DFT results

| crystal | symmetry | case | theory | remark | result | experimental value |
|---|---|---|---|---|---|---|
| Rb2SnH5F | #107 | +2.25% uniaxial strain along [100], other dimensions held | DFT (PBEsol) | - | harmonic average of the effective mass of holes over crystal directions 0.993 m_e; median ħω of optical transitions 7.069 eV; E_strain 0.416 meV/atom; σ (uniaxial, tension positive) 0.559 GPa | - |
| Pb2SiC | #160 | - | DFT (PBEsol) | - | V/N 21 A^3/atom | - |
| rock-salt InSe | Fm-3m | at 1.5 GPa | DFT (r2SCAN) | - | lattice parameter along the a axis 5.817 Å; mass density 6.538 g/cm^3; mean NN distance 2.909 Å; average distance from the Se site to its 6 nearest neighbors 2.909 Å | InSe (phase not stated) at ambient pressure: density 5.55 g/cm³ |
| CrTe3 | #11 | - | rev-vdW-DF2 | - | V/N 26 A^3/atom | - |
| C8H6N2O2S4 | #2 | - | r2SCAN+D3(BJ) | - | lattice parameter along the a axis 4.744 Å; lattice constant b 5.455 Å; lattice constant c 10.59 Å; mass density 1.796 g/cm^3; mean NN distance 1.294 Å | a = 4.733, b = 5.627, c = 10.879 Å (single crystal, 298 K, single-crystal X-ray diffraction, on the paper's own axes) |
| HfMo3C2N2 | R-3m | - | HISS | doubtful: it relaxed to a cell whose proportions differ from the given one's by over 8% | calculated electronic band gap 0.0 eV | - |
| AgRu | #166 | - | DFT (PBEsol) | - | formation enthalpy 0.6 eV/atom | - |
| TiSiC2 | #26 | - | PBEsol+DMFT | - | max. long-lived d moment (PM state) 0.000 Bohr magnetons; instantaneous d-shell moment (maximum over sites) 1.448 Bohr magnetons | - |
| Sc4AgNi2Zn | #166 | - | WC | doubtful: it includes the strain energy of another functional's geometry | formation enthalpy -0.4 eV/atom | - |
| Cr2PdSe6 | #162 | at 2 GPa | MACE-MPA-0 (machine-learned potential) | - | V/N 20 A^3/atom | - |
| NbMn2Ga | #225 | on the lattice of MoMn2Ga | MACE-MPA-0 (machine-learned potential) | - | bulk modulus B 234 GPa | - |
| Zr3Ta2AlC2 | #156 | - | TASK | - | density of states within about 0.2 eV of the Fermi energy 0.553 states/eV per atom | - |
| Rb2ZrClBr5 | I4mm | - | SCAN+rVV10 | doubtful | harmonic average of the effective mass of holes over crystal directions 1.057 m_e | - |
| Ir5Ni | Amm2 | - | MACE-MPA-0 (machine-learned potential) | - | lowest zone-centre optic mode frequency (negative when imaginary) 77.03 cm^-1 | - |
| ordered Cs1.5Rb1.5Bi | #156 | - | hybrid DFT (HSE06) | - | calculated electronic band gap 0.3 eV | - |
| BNH5Cl | #36 | - | HSE06+BSE | - | median ħω of optical transitions 9.181 eV | - |